Simulation summary

wurtzite CdS (11-20), 10.3 Å thick film by HSE → valence band maximum below the vacuum level 6.69 eV [measured: CdS (P63mc): ionisation energy = 7.26 eV (photoemission)]
tetragonal magnesium carbide (MgC2) (space group I4/mmm), (001) surface plane, 5.6 Å thick film by GGA-PBE → valence band maximum below the vacuum level 6.82 eV
tetragonal Sc2BiO4Br (101) (space group P4/mmm), 3.6 Å thick film by GGA-PBEsol → valence band maximum below the vacuum level 5.84 eV
KLaPdO3 (space group C2/m), (100) surface, 19.6 Å film by revPBE → valence band maximum below the vacuum level 2.73 eV
cassiterite (SnO2), (001) surface plane, 4.8 Å thick film by HSE06@PBE → valence band maximum below the vacuum level 7.62 eV [measured: SnO2 (P42/mnm): ionisation energy = 7.9 eV (valence band maximum relative to vacuum)]
tantalum oxide (Ta2O5), (010) thin film, slab thickness of about 13 Å by GGA-PBE → valence band maximum below the vacuum level 5.58 eV
trigonal sodium platinum carbide (Na2PtC2) (space group P-3m1), (11-20) surface plane, 9.1 Å thick film by GGA-PBE → valence band maximum below the vacuum level 3.45 eV
SC16 AlAs (001), 3.5 Å thick film by DFT-LDA → valence band maximum below the vacuum level 5.81 eV [measured: AlAs (F-43m): ionisation energy = 6 eV]
In2TeS, sheet by GGA-PBEsol → valence band maximum below the vacuum level 5.27 eV
orthorhombic CaCdS2O8 (010) (space group Amm2), 3.5 Å thick film by HSE06@PBE → valence band maximum below the vacuum level 8.62 eV
trigonal magnesium zinc oxide (MgZnO2) (space group P3m1), (11-20) surface plane, 6.5 Å thick film by r²SCAN → valence band maximum below the vacuum level 5.91 eV
cubic NaPF6 (001) (space group Fm-3m), 11.7 Å thick film by GGA-PBEsol → valence band maximum below the vacuum level 9.35 eV